Simulation summary

We ran SG4 on TaZr4C3N2 (#166) and found that its density of states N(E) averaged over approximately EF ± 0.2 eV is 0.232 states/eV per atom.
We ran HISS on ZrPdSi (zirconium palladium silicide) (#62) (+3% biaxial strain in the (001) plane) and found that its mean atomic volume is 17 A^3/atom.
We ran r2SCAN on MgBi2O6 (magnesium bismuth oxide) (#12) (remark: doubtful) and found that its mh* (harmonic average over directions) is 0.649 m_0.
When V2FeGaN (vanadium iron gallium nitride) (#123) is calculated with PBEsol, the E_form is -0.6 eV atom⁻¹.
When SrMnSb2 (strontium manganese antimonide) (#129) (+0.75% biaxial strain in the (001) plane) is calculated with r2SCAN, the magnetic moment is 0.0 μB/atom.
We ran PBEsol on the W-Al compound W5Al (#12) (remark: without LO-TO splitting) and found that its ω_max(Γ) is 323 cm-1.
We ran optPBE-vdW on Ti4AlN3 (titanium aluminum nitride) (#194) (+2% biaxial strain in the (10-10) plane) and found that its mean atomic volume is 12 A^3/atom. Experiment gives unstrained Ti4AlN3 (P63/mmc) a volume of 11.33 Å³/atom (diffraction).
We ran PBEsol on the Pt-Sn compound Pt2Sn3 (#11) (+3% biaxial strain in the (010) plane, other dimensions held) and found that its density of states N(E) averaged over approximately EF ± 0.2 eV is 0.387 states/eV per atom, its E_strain is 25.04 meV per atom and its average in-plane stress (tensile positive) is 5.338 GPa.
We ran PBEsol0 on C14H12Br4 (#2) (at 1 GPa) and found that its computed minimum vertical band gap is 4.277 eV.
When PtNi2Cu3 (Amm2) is calculated with PET-OMat-S (machine-learned potential), the compression modulus is 178 GPa.
We ran r2SCAN on AuBGeS4 (#82) and found that its average electron effective mass is 0.28 m_0.
We ran r2SCAN on Ba2NbMoO6 (barium niobium molybdenum oxide) (#225) (at 5 GPa) (remark: not the ground state) and found that its density of states N(E) averaged over approximately EF ± 0.2 eV is 0.196 states/eV per atom, its spin polarization ratio near the Fermi energy is 36.19 % and its maximum local spin moment is 2.123 μB.
We ran PBE0 on LuVNO (P4/mmm) and found that its computed E_gap is 2.5 eV.
We ran HSE06 on CaSrBa2Li4P4 (#12) (-1.5% uniaxial strain along [100]) and found that its computed minimum vertical band gap is 1.690 eV, its E_strain is 0.969 meV per atom and its σ (uniaxial, tension positive) is -0.873 GPa.
When Ti2ScN (R-3m) is calculated with MACE-MPA-0 (machine-learned potential), the compression modulus is 125 GPa.
When the Pd-Au-In compound Pd3Au2In2 (#12) is calculated with PBEsol, the average distance from the Au site to its 12 nearest neighbors is 2.883 Å.
We ran LDA on InS (P63/mmc) and found that its average electron effective mass is 0.11 m_0. In the lab, InS (orthorhombic, Pnnm) shows an electron mass of 0.4 m_e.
We ran r2SCAN on Sc5In4Ge (scandium indium germanide) (#123) (+1.5% biaxial strain in the (110) plane) and found that its a is 3.213 Å, its c-axis lattice parameter is 21.34 Å, its calculated density is 5.706 g/cm^3, its mean nearest-neighbour distance is 3.061 Å, its shortest Ge–neighbor distance in the first coordination shell is 2.889 Å and its longest Ge–X distance (X = first-shell neighbor) is 3.213 Å.
We ran PBEsol+DMFT on the Mn-Pt-Ni compound MnPt6Ni5 (#71) and found that its maximum dynamically screened moment of a d shell in the paramagnetic state is 3.801 μB and its maximum short-time (τ = 0) d-shell moment is 3.934 μB.
When Sc5HfN6 (scandium hafnium nitride) (#12) (-0.5% uniaxial strain along [100]) is calculated with PBEsol, the mean atomic volume is 11 A^3/atom.
When Cr4C3O (Cmmm) is calculated with PBEsol+DMFT, the maximum dynamically screened moment of a d shell in the paramagnetic state is 2.338 μB and the maximum short-time (τ = 0) d-shell moment is 2.813 μB.
When HoSH (#187) is calculated with r2SCAN, the density of states N(E) averaged over approximately EF ± 0.2 eV is 1.733 states/eV per atom, the mean carrier speed at the Fermi energy is 0.410 10⁵ m/s, the spin polarization ratio near the Fermi energy is -97.66 % and the maximum local spin moment is 3.849 μB.
When the Ti-Cr-Pt compound Ti2CrPt (#40) is calculated with PBEsol (remark: not the ground state), the computed E_gap is 0.0 eV.
We ran rev-vdW-DF2 on TaPt2S2Se4 (P3m1) (on the lattice of TaSn2S2Se4) and found that its computed E_gap is 0.0 eV.
When Ba2PdSe (barium palladium selenide) (#166) is calculated with MACE-MPA-0 (machine-learned potential), the E_form is -1.2 eV atom⁻¹.
We ran r2SCAN on BaNiO2 (barium nickel oxide) (#152) (spins parallel) and found that its magnetic moment is 0.5 μB/atom.
We ran BEEF-vdW on the Ta-Ru-Ni-Pt compound TaRuNiPt (#47) and found that its computed E_gap is 0.0 eV.
We ran WC on La2PdZnSb2O2 (P-4m2) and found that its mean atomic volume is 21 A^3/atom.
When the V-Cu compound V7Cu (#139) is calculated with MACE-MPA-0 (machine-learned potential), the c44 is 42.67 GPa, the νH is 0.367, the longitudinal sound speed in the polycrystalline material is 5.738 km s⁻¹, the transverse sound velocity vt of the polycrystalline aggregate is 2.631 km s⁻¹ and the Debye temperature ΘD from the average sound velocity is 374.5 K.
When Zr2Cu4Te5S (#8) is calculated with HSE06, the computed E_gap is 0.8 eV.
We ran r²SCAN+rVV10 on SnPtS3Te (P3m1) (+1.6% uniaxial strain along [11-20]) and found that its mean atomic volume is 23 A^3/atom.
We ran r2SCAN on VSnO4 (vanadium tin oxide) (#109) (spins up-down-up-down) and found that its magnetic moment is 0.0 μB/atom.